Crystal; Symmetry; Case; experiment; Theory; Remark; Result
Sr2HfTiO6; P4/mmm; -; -; PBEsol; -; volume 12.8 Å³ per atom
MgCu2TiTe4; I-4; -; -; PET-MAD-S 1.6 (machine-learned potential); -; heat of formation -0.52 eV per atom
vacancy-ordered double perovskite Cs2MoCl6; Fm-3m; -; a = 10.27 Å (powder); PBE; -; "crystal density 3.253 g/cm^3; mean nearest-neighbour distance 2.697 angstrom; unit-cell edge length a 10.55 angstrom; average Mo-site bond length (6 nearest neighbors) 2.400 angstrom"
CoNiCuSn; P21/m; +1.5% uniaxial strain along [001]; -; vdW-DF-cx; -; "average DOS within approximately ±0.2 eV of the Fermi level 1.014 states/eV per atom; spin polarisation near the Fermi level -48.92 %; largest single-site spin moment (m_max) 1.149 Bohr magnetons"
W3MoO12; P4; -1% uniaxial strain along [001]; -; SevenNet-l3i5 (machine-learned potential); -; volume 14.3 Å³ per atom
GaAlAsSb; R3m; -; -; HSE06@PBE; -; theoretical bandgap energy 1.04 eV
SiC; P-6m2; -; -; PBEsol; doubtful: it includes the strain energy of another functional's geometry; relative total energy (R3m phase taken as zero) 1235 meV per atom
YScInN3; Imm2; +1.8% shear strain between [001] and [100]; -; PBEsol; -; "lowest zone-center optical phonon frequency (negative if imaginary) 117.8 cm^-1; ⟨ε∞⟩ 9.523; long-wavelength index of refraction (isotropic average) 3.086"
YScGaN3; Cmmm; -; -; PBE; doubtful: it includes the strain energy of another functional's geometry; heat of formation -1.08 eV per atom
WMoO6; Pc; +2.4% shear strain between [001] and [010]; -; PBE; -; "strain energy Es 0.922 meV per atom; tangential stress 0.843 GPa"
La4Y2O9; C2/m; +1.6% biaxial strain in the (001) plane, other dimensions held; -; PBE; -; "strain energy Es 5.462 meV per atom; mean in-plane stress σ∥ (positive = tensile) 3.510 GPa"
HfTi2V2N5; Immm; +1.5% shear strain between [100] and [001]; -; GFN1-xTB (tight binding); -; "strain energy Es 0.280 meV per atom; tangential stress 0.784 GPa"
HfZr3O8; P-4m2; -; -; AM05; doubtful; harmonic mean of the directional hole effective masses 1.221 mₑ
AlN; F-43m; -; AlN (P63mc): volume = 10.43 Å³/atom (diffraction); PBEsol; -; volume 10.6 Å³ per atom
GaAl2As3; P3m1; -2.4% biaxial strain in the (0001) plane; -; PBE; -; "strain energy Es 13.46 meV per atom; mean in-plane stress σ∥ (positive = tensile) -3.939 GPa"
SnSi3; C2; -; -; r2SCAN; -; heat of formation 0.28 eV per atom